Simulation summary

At the DFT (PBE) level, PtPdGeSi in P21/m, monoclinic shows a mean density of states in a window of roughly ±0.2 eV centred on E_F of 0.286 states/eV per atom.

According to GW (G₀W₀@PBE), H2O in P42nm, tetragonal (+2.4% uniaxial strain along [001]) has a calculated direct band gap of 9.021 eV. When unstrained H2O (ice, P63/mmc) is measured, the optical gap is 7.4 eV (ultraviolet absorption edge).

According to DFT (PBE), CdZn11 in Pmm2, orthorhombic (+0.5% biaxial strain in the (100) plane) has a cell volume per atom of 15.8 Å^3/atom.

At the AM05 level, Hf2WMoN4 in C2/m, monoclinic (at 1.5 GPa) shows a calculated electronic band gap of 0.00 eV.

According to DFT (PBE), InAlPSb in R3m (+3% biaxial strain in the (0001) plane) has a calculated electronic band gap of 0.00 eV.

At the PBE+U level, NaCaNiF6 in P-31c, trigonal shows a calculated E_CBM − E_VBM over the mesh k-points only (may exceed the true E_g, taken as 0 if below 0.1 eV) of 2.41 eV.

At the DFT (PBE) level, Co2FeAl in Fm-3m shows a cell volume per atom of 11.6 Å^3/atom.

According to RPBE, BaSrTi2O6 in P4/mmm, tetragonal (+2.4% uniaxial strain along [100]) has a CBM effective mass of 0.61 m0.

At the DFT (PBEsol) level, Al2Te3 in R3, rhombohedral (remark: without LO-TO splitting) shows a highest-frequency Γ mode without LO–TO splitting of 393 1/cm.

According to CHGNet 0.3.0 (machine-learned potential), a sheet of VSe2 has a lowest ω_opt(Γ) (< 0 if imaginary) of 73.90 1/cm.

At the PET-MAD-S 1.6 (machine-learned potential) level, Mg5S2Se2Te in I4mm, tetragonal (remark: without LO-TO splitting) shows a highest-frequency Γ mode without LO–TO splitting of 357 1/cm.

According to DFT (PBE), CrNiAs in P-62m, hexagonal (-1.2% biaxial strain in the (0001) plane) has a cell volume per atom of 13.3 Å^3/atom. Experimentally, unstrained CrNiAs (P-62m) has a volume of 13.09 Å³/atom (diffraction).